Bi2Sb2SeTe5 [Cm] by PBE+D3 (remark: doubtful: the gap is so narrow that the bands may be crossed or inverted) → calculated smallest direct gap 0.078 eV
ZnSe, film, in (110) orientation,, about 8 Å thick by PBE0@PBE → calculated smallest direct gap 3.635 eV
(100) HfSiO₄ surface [Pmn2₁], 8.9 Å film by DFT (PBEsol) → calculated smallest direct gap 3.196 eV
Bi2Te3 [R-3m], sheet, 2 layers by hybrid DFT (HSE06) → calculated smallest direct gap 0.908 eV; vs measured: bulk Bi2Te3 (R-3m): smallest direct gap 0.18 eV
(110) chalcopyrite CuInTe₂ surface, 6.5 Å film by hybrid DFT (HSE06) → calculated smallest direct gap 1.354 eV; vs measured: bulk CuInTe2 (chalcopyrite, I-42d): band gap 0.98 eV
Hf2ZrS6 [R-3] by HSE06@PBE → calculated smallest direct gap 2.443 eV
2H-WS₂, atomically thin sheet, 3 layers by PW91 → calculated smallest direct gap 1.827 eV; vs measured: WS2 (P63/mmc): smallest direct gap 1.97 eV (roughly, as the A exciton's energy, at an unstated temperature, by spectroscopic ellipsometry, on exfoliated multilayer flakes)
CsYHgSe₃ [Cmcm] by HSE06@PBE → calculated smallest direct gap 2.297 eV; vs measured: band gap 2.54 eV (single crystal, (001) face, single-crystal optical absorption)